With GGA-PBE, we obtain for the yttrium manganese oxide YMn2O4 (C2/c) (+2% biaxial (001) strain at constant perpendicular cell length) (remark: not the ground state) an electron band mass of 1.12 mₑ.
Calculations on NiFe intermetallic (P-6m2) (ε_[1-100] = -2.4%, uniaxial) with GGA-PBE yield a net magnetization of 1.58 μ_B/atom. In the lab, unstrained Fe0.5Ni0.5 (alloy, Fm-3m) shows a saturation moment per atom of 1.65 μB (magnetisation).
With GGA-PBE, we obtain for AlCu intermetallic (R-3m) (+1.5% strain along the [0001] axis, no transverse cell relaxation) a density of states N(E) averaged over approximately EF ± 0.2 eV of 0.328 states/eV per atom, an average Fermi velocity of 9.420 10⁵ m/s, an energy relative to the unstrained structure of 2.076 meV per atom and a uniaxial stress (tension positive) of 3.486 GPa.
Calculations on the titanium vanadium oxide TiVO4 (Pc) (ε_[001] = +1.5%, uniaxial) with GGA-PBE yield a net magnetization of 0.17 μ_B/atom.
With PET-OMat-S (machine-learned potential), we obtain for Zr6NiZn intermetallic (Pm-3) a K0 of 94 GPa.
With MACE-MPA-0 (machine-learned potential), we obtain for the lutetium aluminum oxide LuAl3O6 (R3) a Voigt–Reuss–Hill shear modulus of 101.2 GPa, an E_Hill of 258.2 GPa, an elastic modulus C11 of 368.9 GPa, an elastic modulus C12 of 161.2 GPa, an elastic modulus C13 of 97.54 GPa and an elastic modulus C33 of 303.0 GPa.
Calculations on Sn3Al intermetallic (P4/mmm) with GGA-PBE (remark: doubtful: the cell's symmetry or starting geometry may have kept it from a lower structure) yield a density of states N(E) averaged over approximately EF ± 0.2 eV of 0.530 states/eV per atom and an average Fermi velocity of 10.57 10⁵ m/s.
Calculations on the scandium gallium aluminum nitride ScGaAl2N4 (Cm) (+2.4% biaxial (010) strain at constant perpendicular cell length) with MACE-MPA-0 (machine-learned potential) yield an energy relative to the unstrained structure of 15.37 meV per atom and an average in-plane normal stress (+ tensile, − compressive) of 8.282 GPa.